With PET-MAD-S 1.6 (machine-learned potential), we obtain for ε-SnAg3 a volume per atom of 18.9 Å³ per atom. As measured, it has a volume of 18.49 Å³/atom (diffraction).

Calculations on WCo2Si2 (I4/mmm, no. 139) with r²SCAN+rVV10 yield a volume per atom of 12.0 Å³ per atom.

With DFT (PBEsol), we obtain for Pb4Sr2Te3Se3 (C2/m, no. 12) a volume per atom of 31.6 Å³ per atom.

Calculations on K2S3 (Cmc21, no. 36) with PET-OMAD-S (machine-learned potential) yield a volume per atom of 26.1 Å³ per atom. Experimentally, it has a volume of 27.08 Å³/atom (diffraction).

With DFT (PBEsol), we obtain for Al2AsSb (Amm2) a volume per atom of 20.5 Å³ per atom.

Calculations on ordered GeSe0.5Te0.5 (Pmc21, no. 26) with r²SCAN+rVV10 yield a volume per atom of 26.2 Å³ per atom.

With PET-MAD-S 1.6 (machine-learned potential), we obtain for In9RbCs2 (I-4m2, no. 119) a volume per atom of 34.9 Å³ per atom.

With DFT (PBEsol), we obtain for Mg3CaF8 (Pm-3m, no. 221) a volume per atom of 10.9 Å³ per atom.